Task: estimate the TPSS result for TiRuRhAl (P4mm).
Answer: mean atomic volume 14.0 Å^3/atom

Q: What does r2SCAN+D3(BJ) give for tetragonal CO2 (No. 119)?
A: The mean atomic volume is 7.9 Å^3/atom.
In the lab, CO2 (Pa-3) shows a volume of 14.82 Å³/atom (150 K, diffraction).

Q: What does GGA-PBEsol give for orthorhombic SrCaZr2O6 (No. 26)?
A: The mean atomic volume is 13.2 Å^3/atom.

Task: estimate the PET-MAD-S 1.6 (machine-learned potential) result for tetragonal Cu2InBTe4 (No. 82).
Answer: mean atomic volume 25.8 Å^3/atom

Q: What does GGA-PBEsol give for cubic BaSrZnSeO6 (No. 216)?
A: The mean atomic volume is 12.0 Å^3/atom.

Task: estimate the DFT-LDA result for orthorhombic SrScPO (No. 26).
Answer: mean atomic volume 22.4 Å^3/atom

Q: What does r²SCAN give for rhombohedral Pb4ZnS4Se (No. 160)?
A: The mean atomic volume is 25.4 Å^3/atom.

Q: What does HISS give for trigonal BAl3N2As2 (No. 156)?
A: The mean atomic volume is 14.5 Å^3/atom.

Q: What does MS-PBEl give for alpha-Li2O (+2.4% axial strain in the [110] direction)?
A: The mean atomic volume is 8.2 Å^3/atom.
Experimentally, unstrained Li2O (Fm-3m) has a volume of 8.18 Å³/atom (diffraction).

Task: estimate the PET-OMAD-S (machine-learned potential) result for cubic TaRe (No. 221).
Answer: mean atomic volume 15.9 Å^3/atom

Task: estimate the PET-OMAD-S (machine-learned potential) result for Al2O3 (R-3).
Answer: mean atomic volume 9.0 Å^3/atom
When Al2O3 (R-3c) is measured, the volume is 8.49 Å³/atom (298 K, diffraction).

Q: What does BEEF-vdW give for orthorhombic Nb2WTiSi4 (No. 25)?
A: The mean atomic volume is 15.5 Å^3/atom.

Task: estimate the PET-MAD-S 1.6 (machine-learned potential) result for orthorhombic Ti2In (No. 63).
Answer: mean atomic volume 18.3 Å^3/atom

Task: estimate the DFT-LDA result for rhombohedral BaIrNiAg (No. 160).
Answer: mean atomic volume 21.2 Å^3/atom

Task: estimate the r²SCAN result for tetragonal SrCo2In2 (No. 139).
Answer: mean atomic volume 21.3 Å^3/atom

Task: estimate the GGA-PBEsol result for tetragonal AgNiP (No. 139).
Answer: mean atomic volume 13.8 Å^3/atom